Simulation summary

crystal; symmetry; system; experiment; functional; result
BiNi2BP2O10; P21/m; -; -; r²SCAN+U; net magnetic moment μ 0.00 μB/atom
MnN; P63mc; -; -; r2SCAN meta-GGA; atomic volume 11.0 Å³ per atom
TiCl2; P42/mnm; -; TiCl2 (P-3m1): formation enthalpy -515.5 kJ/mol (298.15 K); r²SCAN+U+rVV10; E_form -1.87 eV atom⁻¹
LiAgF4; C2/m; gap: HSE06, wavelength: 589, thickness: 500; -; r²SCAN with independent particles and HSE06's gap, at 589 nm; "index of refraction at λ = 589 nm (if hν is below the direct bandgap) 1.83; birefringence at 589 nm (if below the direct band gap) 0.555"
C14 Laves phase KAu2; P63/mmc; -; -; DFT (PBE); net magnetic moment μ 0.00 μB/atom
Li2MgS2; P-3m1; -; -; HSE06 hybrid DFT; net magnetic moment μ 0.00 μB/atom
SnSe2; Fd-3m; -; -; DFT (PBE); net magnetic moment μ 0.00 μB/atom
Ta2SiTe2; R3m; -; -; r2SCAN meta-GGA; atomic volume 24.9 Å³ per atom
Li2ThN2; P-3m1; -; Li2ThN2 (P-3): density 6.95 g/cm³ (X-ray density); r2SCAN meta-GGA; "volumetric mass density 7.00 g/cm^3; energy above the lowest-energy combination of other phases -114 meV atom⁻¹; energy of cohesion 4.95 eV atom⁻¹"
BaPbGa2S6; P1; -; -; HSE06 hybrid DFT; computed Eg^dir 2.23 eV
K2CrTcO6; Fm-3m; -; -; r2SCAN meta-GGA; "saturation magnetization 0.00 T; magnitude of the spin polarization at the Fermi level 0.0 %"
CsRbS; P63/mmc; -; -; r2SCAN meta-GGA; "volumetric mass density 3.88 g/cm^3; energy above the lowest-energy combination of other phases 44 meV atom⁻¹"
KLiCd3S4; R3m; -; -; HSEsol; atomic volume 23.5 Å³ per atom
LiSbS2; C2/c; -; -; r2SCAN meta-GGA; atomic volume 22.8 Å³ per atom
Li2SiH6; P42/mnm; -; -; HSE06 hybrid DFT; computed Eg^dir 3.75 eV
K2PtS2; Immm; -; -; HSE06 hybrid DFT; computed Eg^dir 3.09 eV
Ti2VRh3As3; I-4m2; -; -; r2SCAN meta-GGA; E_form -0.84 eV atom⁻¹
RbGeTaS5; P-1; -; band gap 1.92 eV (triclinic); HSE06 hybrid DFT; computed bandgap energy 1.65 eV
CaGdMg6; Fm-3m; -; -; r2SCAN meta-GGA; atomic volume 26.3 Å³ per atom
half-Heusler LiAuSb; -; -; -; r2SCAN meta-GGA; atomic volume 21.6 Å³ per atom
AgCa2F7; P-1; -; -; r2SCAN meta-GGA; "lithium storage capacity with a lower cutoff voltage of 1.5 V 250 mAh/g; volume expansion on discharge to 1.5 V vs. Li metal 4 %"
LiVI3; R3c; -; -; r²SCAN+U+rVV10; net magnetic moment μ 0.60 μB/atom
Ca2TiF6; P-3m1; -; -; HSE06 hybrid DFT; computed Eg^dir 3.31 eV
ZrI3; P63/mcm; -; volume 37.78 Å³/atom (diffraction); r²SCAN+D4; atomic volume 39.2 Å³ per atom
LiVOF; P4/mmm; -; -; r2SCAN meta-GGA; atomic volume 9.4 Å³ per atom
RbLiMnI4; I-4; -; -; r²SCAN+U; net magnetic moment μ 0.00 μB/atom
LiAl(CO3)2; C2/c; -; -; r²SCAN+rVV10; "volumetric mass density 2.85 g/cm^3; energy above the lowest-energy combination of other phases 42 meV atom⁻¹; energy of cohesion 5.89 eV atom⁻¹"
Ti5CAs3; P63/mcm; -; -; r2SCAN meta-GGA; net magnetic moment μ 0.00 μB/atom
LiCoPO4; Cc; -; -; r²SCAN+U; average voltage for full Li extraction 4.60 V
KFe3O4; I-42d; -; -; r²SCAN+U; "max. atomic moment 3.71 Bohr magnetons; saturation magnetization 0.00 T; lowest energy among non-FM spin configurations, referenced to FM -170 meV per magnetic atom"
MnVO2; R-3m; -; -; r²SCAN+U; "max. atomic moment 4.21 Bohr magnetons; saturation magnetization 0.00 T; lowest energy among non-FM spin configurations, referenced to FM -169 meV per magnetic atom"
Li7CuF9; P1; -; -; r2SCAN meta-GGA; net magnetic moment μ 0.00 μB/atom